PBEsol gives the (001) surface of RuO2 in Pa-3 (9.6 Å film) a surface energy of 1.8 J/m2.
PW91 gives SrSnP (strontium tin phosphide) in P4/nmm, #129 a density of states within about 0.2 eV of the Fermi level of 0.261 states/eV per atom.
vdW-DF-C09 predicts that ZrN in P63/mmc (under +0.8% of biaxial strain in the (0001) plane) has a density of states within about 0.4 eV of the Fermi level of 0.255 states/eV per atom.
vdW-DF gives a (110) slab of OsRuB4 (osmium ruthenium boride) in Pmm2, #25 (7.3 Å film) a work function of 5.3 eV.
PBE predicts that a (100) slab of Ge1 Si5 in Imm2, #44 (7.8 Å film, hydrogen-capped) has an electron affinity of 3.5 eV.
As measured, Tl3AsS3 (R3m) has a volume of 26.41 Å³/atom (diffraction). MACE-MPA-0 (machine-learned potential) gives ellisite (Tl3AsS3) a volume of 29 Å³/atom.
PBEsol predicts that Ba2 Hf1 O9 Sr1 Ti2 in Cmmm, #65 has a formation energy of -3.3 eV/atom.
r2SCAN+D3(BJ) gives Al2TeSe in P3m1 a lattice constant a of 3.915 Å and a lattice constant c of 16.84 Å.
As measured, undoped AlN (zincblende, F-43m) has a band gap of 5.34 eV. PBE predicts that N-site C (CN) in AlN (aluminum nitride) in F-43m, #216 (1 in 16) has a calculated widest gap near the Fermi level of 2.497 eV and a calculated gap between filled and empty levels of 0.000 eV.
PBEsol predicts that a neutral vacancy on the Ga sublattice (VGa) in GaAlN2 (gallium aluminum nitride) in P3m1, #156 (36-atom cell) has a net spin moment of the cell of 3.002 μB and a largest spin moment on one atom of 0.424 μB.
TPSS predicts that InAlSb2 (indium aluminum antimonide) in P-4m2, #115 has a volume of 33 Å³/atom.
PBE+D3 predicts that Bi1 S1 Sb1 Te2 in Cm, #8 has a volume of 31 Å³/atom.
PBEsol predicts that Ta6SnSb (tantalum tin antimonide) in Pm-3, #200 has a volume of 18 Å³/atom.
In experiments on bulk HgSe (F-43m), the band gap is 0.0 eV (zero-gap material). HSE06 gives a (110) slab of zincblende mercury selenide in F-43m, #216 (10.9 Å film) a calculated band gap of 1.0 eV.
r2SCAN+SOC gives Sn-site Ga (GaSn) (site 1 of 2) in C2 Ge3 Si3 Sn2 in P1, #1 (1 in 6) (remark: doubtful: it includes the strain energy of another functional's geometry) a substitution energy of -0.7 eV.
r2SCAN predicts that Fe2 O14 P4 Sr1 in P-1, #2 (remark: not the ground state) has a calculated widest gap near the Fermi level of 1.724 eV and a calculated gap between filled and empty levels of 1.724 eV.